Calculated properties

compound & space group & system & functional & volume [Å³/atom] & measured \\
\hline
TaNbP2 & P4/mmm & - & DFT (PBEsol) & 15.8 & - \\
Pt$_{2}$Al$_{3}$ & P$\bar{3}$m1 & - & PET-OMAD-S (machine-learned potential) & 15.9 & - \\
Ba4SeS3 & Pm-3m & - & PET-OMAD-S (machine-learned potential) & 32.8 & - \\
InTiAlP3 & P3m1 & - & DFT (PBEsol) & 22.3 & - \\
CsKH2F4 & I422 & - & DFT-LDA & 15.0 & - \\
CaZn$_{2}$Sb$_{2}$ & P$\bar{3}$m1 & - & r2SCAN meta-GGA & 25.5 & volume = 25.50 Å³/atom (diffraction) \\
Na3As-type Li$_{3}$P & - & - & DFT (PBE) & 14.7 & volume = 14.63 Å³/atom (167 K, diffraction) \\
cubic V$_{3}$Si & - & at 3 GPa & DFT (PBE) & 12.8 & V3Si (Pm-3n) at ambient pressure: volume = 13.03 Å³/atom (diffraction) \\
SrGa$_{2}$ & P6/mmm & - & PBE+rVV10L & 25.9 & - \\
theta-TaN & P$\bar{6}$m2 & +1.5% uniaxial strain along [0001] & DFT (PBEsol) & 10.7 & unstrained TaN (P-6m2): volume = 10.78 Å³/atom (diffraction) \\
CaCrS$_{4}$ & I4$_{1}$/amd & - & PET-OMAD-S (machine-learned potential) & 23.6 & - \\
CsCl-type PdMg & Pm$\bar{3}$m & - & r2SCAN meta-GGA & 15.7 & volume = 15.19 Å³/atom (diffraction) \\
PbSiO4 & I41md & - & PET-OMAD-S (machine-learned potential) & 11.0 & - \\
alpha-KHF$_{2}$ & - & - & DFT-LDA & 12.2 & volume = 13.68 Å³/atom (diffraction) \\
GeO2 & Fm-3m & - & DFT (PBEsol) & 9.1 & GeO2 (P42/mnm): volume = 9.23 Å³/atom (diffraction) \\
GaAl2PAs2 & P3m1 & - & PET-OMat-S (machine-learned potential) & 22.7 & - \\
Sr & Fm-3m & - & r2SCAN meta-GGA & 56.7 & volume = 56.32 Å³/atom (diffraction) \\
InP & - & -1.5% uniaxial strain along [111] & PET-MAD-S 1.6 (machine-learned potential) & 25.5 & unstrained InP (F-43m): volume = 25.41 Å³/atom (diffraction) \\
HfSiC$_{2}$ & P$\bar{4}$m2 & -1% biaxial strain in the (001) plane & PET-MAD-S 1.6 (machine-learned potential) & 12.8 & - \\
ordered Al$_{0.25}$Ga$_{0.75}$N & P$\bar{4}$3m & - & PET-OMat-S (machine-learned potential) & 11.5 & - \\
GaBPSb & P3m1 & +4.5% biaxial strain in the (0001) plane & MACE-MPA-0+D3(BJ) (machine-learned potential) & 20.7 & - \\
B$_{4}$As$_{3}$N & P$\bar{4}$3m & - & DFT-LDA & 11.2 & - \\
δ-AuSn & - & +1% biaxial strain in the (11-20) plane & PET-OMAD-S (machine-learned potential) & 22.7 & unstrained AuSn (P63/mmc): volume = 22.35 Å³/atom (diffraction) \\
NiAs-type MgS & - & - & PET-OMat-S (machine-learned potential) & 18.0 & MgS (Fm-3m): volume = 17.61 Å³/atom (diffraction) \\